rock-salt TaC (Fm-3m), at 16 GPa
functional: DFT-PBEsol
a: 4.378 Å
density ρ: 15.28 g/cm³
mean nearest-neighbor separation: 2.189 Å
d_min(C–first shell): 2.189 Å
longest C–X distance (X = first-shell neighbor): 2.189 Å
change in cell volume: -4.165 %
experiment: TaC (Fm-3m) at ambient pressure: a = 4.456 Å, density 14.48 g/cm³ (theoretical (fully dense))

orthorhombic FeS2, ε_[001] = +3%, uniaxial
functional: DFT-PBEsol
a: 4.323 Å
lattice parameter b: 5.327 Å
unit-cell parameter c: 3.447 Å
density ρ: 5.020 g/cm³
mean nearest-neighbor separation: 2.192 Å
d_min(Fe–first shell): 2.192 Å
experiment: FeS2 (marcasite, Pnnm): a = 4.447, b = 5.429, c = 3.385 Å (single crystal, 160 K, Pnnm setting, single-crystal X-ray diffraction, on the paper's own axes); unstrained FeS2 (marcasite, Pnnm): density 4.9 g/cm³

rock-salt YSe (Fm-3m)
functional: DFT-PBEsol
a: 5.691 Å
density ρ: 6.050 g/cm³
mean nearest-neighbor separation: 2.845 Å
experiment: a = 5.701 Å (powder X-ray diffraction)

β-HgS, pressure: 3 GPa
functional: DFT-PBEsol
a: 5.802 Å
density ρ: 7.910 g/cm³
mean nearest-neighbor separation: 2.513 Å
d_min(Hg–first shell): 2.513 Å
longest Hg–X distance (X = first-shell neighbor): 2.513 Å
change in cell volume: -4.335 %
experiment: HgS (cubic, black, F-43m) at ambient pressure: density 7.73 g/cm³ (293 K); HgS (zincblende, F-43m) at ambient pressure: a = 5.85 Å (300 K)

RbO3Cl (R3m, #160)
functional: DFT-r2SCAN
a: 6.066 Å
unit-cell parameter c: 8.059 Å
density ρ: 3.277 g/cm³
mean nearest-neighbor separation: 1.805 Å
experiment: a = 6.092, c = 8.173 Å (KBrO3 type), density 3.184 g/cm³ (293 K)

TaHfC2 (P-3m1, #164)
functional: DFT-PBEsol
a: 3.176 Å
unit-cell parameter c: 5.582 Å
density ρ: 13.06 g/cm³
mean nearest-neighbor separation: 2.286 Å
experiment: Ta0.5Hf0.5C (alloy, rock salt, Fm-3m): density 13.6 g/cm³ (X-ray diffraction)

MoTi (Pm-3m, #221)
functional: DFT-PBEsol
a: 3.127 Å
density ρ: 7.811 g/cm³
mean nearest-neighbor separation: 2.708 Å

K2S (Fm-3m)
functional: DFT-r2SCAN
a: 7.409 Å
density ρ: 1.801 g/cm³
mean nearest-neighbor separation: 3.208 Å
experiment: a = 7.406 Å (anti-fluorite, 298 K), density 1.805 g/cm³ (C1 (antifluorite))

chalcopyrite GaLiTe2 (I-42d, #122)
functional: DFT-PBEsol
a: 6.319 Å
unit-cell parameter c: 11.76 Å
density ρ: 4.693 g/cm³
mean nearest-neighbor separation: 2.649 Å
mean separation ⟨d⟩ between gallium and its 4 closest neighbors: 2.623 Å
experiment: a = 6.338, c = 11.701 Å (chalcopyrite, 300 K, powder XRD)

W2MoC3 (P-6m2)
functional: DFT-PBEsol
a: 2.896 Å
unit-cell parameter c: 8.460 Å
density ρ: 13.50 g/cm³
mean nearest-neighbor separation: 2.186 Å

ZnBeSe2 (R3m, #160), (0001) in-plane biaxial strain of +1.5%
functional: DFT-PBEsol
a: 3.863 Å
unit-cell parameter c: 18.58 Å
density ρ: 4.819 g/cm³
mean nearest-neighbor separation: 2.287 Å
d_min(Be–first shell): 2.210 Å
longest Be–X distance (X = first-shell neighbor): 2.324 Å

rhombohedral Al4C3 (R-3m)
functional: DFT-PBEsol
a: 3.339 Å
unit-cell parameter c: 24.99 Å
density ρ: 2.973 g/cm³
mean nearest-neighbor separation: 1.966 Å
d_min(Al–first shell): 1.920 Å
longest Al–X distance (X = first-shell neighbor): 2.170 Å
experiment: a = 3.33, c = 24.89 Å (9R, X-ray diffraction), density 2.95 g/cm³ (D71)